Simulation summary

With HSEsol, we obtain for dithallium trioxide in Ia-3 an E_form of -0.67 eV per atom. Measurements on Tl2O3 (Ia-3) find a formation enthalpy of -395 kJ/mol (C-M2O3 type, 298 K).
Calculations on CsCl-type cobalt monoaluminide with HSE06+D3 yield an E_form of -0.57 eV per atom. In experiments on it, the formation enthalpy is -26.4 kcal/mol (298 K).
Calculations on Na1 O4 V2 in C2/c with HSE06+D3 yield a theoretical bandgap energy of 1.49 eV.
With vdW-DF2, we obtain for HoRh2 in Fd-3m an E_form of -0.79 eV per atom.
Calculations on La3 Lu1 Se6 in Pnnm with RPBE yield a volume per atom of 28.5 Å³/atom. In the lab, it shows a volume of 26.68 Å³/atom (193 K, diffraction).
Calculations on lithium triniobate in P21/c with PBE+D3 yield an optical permittivity ε_opt of 5.60.
With DFT-HSE06, we obtain for Tl3AsSe3 in R3m a unit cell dimension a of 10.165 angstrom and a lattice constant c of 7.243 angstrom. Experiment gives it a = 9.8, c = 7.08 Å.
With DFT-HSE06, we obtain for lithium yttrium tetrafluoride in I41/a a unit cell dimension a of 5.178 angstrom and a lattice constant c of 10.743 angstrom. In the lab, it shows a = 5.167, c = 10.733 Å (scheelite).
With RPBE, we obtain for cubic diamond (carbon) an elastic stiffness constant C33 of 1027 GPa, an elastic stiffness constant C44 of 544 GPa and an elastic stiffness constant C66 of 544 GPa. When C (Fd-3m) is measured, the C44 is 577.6 GPa (diamond, single crystal, isotopically enriched, 99.2% 13C, Brillouin scattering).
Calculations on Heusler Ni2MnIn with MACE-MPA-0 (a learned potential that was trained on PBE), at its own relaxed structure and not DFT's yield an E_form of -0.09 eV per atom. In experiments on Ni2MnIn (Fm-3m), the formation enthalpy is -98 kJ/mol (give or take 0.021, by direct reaction calorimetry).
Calculations on BaSm2Ti4O12 in Pm with BLYP (remark: of the electrons alone, at long wavelengths) yield an index of refraction of 2.36 and a refractive index anisotropy (Δn) of 0.111.
With PBE0, we obtain for Bi2 Ge3 O9 in P63/m a volume per atom of 15.4 Å³/atom. Experiment gives it a volume of 14.86 Å³/atom (diffraction).
With PBE+D3, we obtain for zinc-blende gallium(III) antimonide in F-43m an aggregate shear modulus of 30.7 GPa, an isotropic Young's modulus of 76.6 GPa, an aggregate Poisson's ratio of 0.247, an elastic stiffness constant C11 of 78.7 GPa, an elastic stiffness constant C12 of 36.4 GPa and an elastic stiffness constant C13 of 36.4 GPa. Experimentally, GaSb (F-43m) has a shear modulus of 34.2 GPa (isotropic average of measured elastic constants), a Young's modulus of 85 GPa (polycrystal, 298 K), a Poisson's ratio of 0.3 (sphalerite), a C11 of 88.5 GPa (single crystal, 298 K, adiabatic) and a C12 of 40 GPa.
With revPBE+D3, we obtain for Ca2CuO3 in Immm a theoretical bandgap energy of 0.29 eV. When Ca2CuO3 (Immm) is measured, the band gap is 1.7 eV (electron spectroscopy).
With r2SCAN+rVV10 with independent particles and r2SCAN+rVV10's gap, we obtain for 2H-stannic sulfide in P-3m1 (based on the r²SCAN-rVV10 crystal structure) an optical permittivity ε_opt of 7.57. As measured, SnS2 (P-3m1) has an electronic permittivity of 5.7 (along c).
With HSEsol, we obtain for zabuyelite (Li2CO3) in C2/c an optical permittivity ε_opt of 2.31.